Computed values

Crystal  Symmetry  Case  Theory  Result  measured
Ba(N3)2  C2/m, #12  -  HSE06  calculated minimum direct band gap 4.95 eV  -
K7Nb6SbO21  R-3m  -  r²SCAN  V/N 13 Å³ per atom  -
YSeCl  Pmmn, #59  gap: HSE06, wavelength: 589, thickness: 500  r²SCAN+D4 with independent particles and HSE06's gap  ε_∞ (IPA) 4.63  -
KNa2BP2  P2_1/c, #14  -  r²SCAN+rVV10  net spin moment 0.0 μB per atom  -
layered perovskite K2SrTa2O7  -  -  HSE06  calculated electronic band gap 3.6 eV  optical gap 3.8 eV (roughly, at an unstated temperature, by diffuse reflectance, on a powder)
LiSc2Ru  Fm-3m, #225  -  isotropic Eliashberg theory in PBEsol  superconducting critical temperature T_c from the isotropic Eliashberg equations 0.1 K  -
YMgGa  P-62m  -  r²SCAN  calculated density 4.50 g/cm3; decomposition energy (negative if stable) -50 meV/atom; atomization energy per atom 3.47 eV per atom; density of states at the Fermi level 0.11 per eV per atom  -
orthorhombic Y3Ge5  -  -  r²SCAN  V/N 22 Å³ per atom  -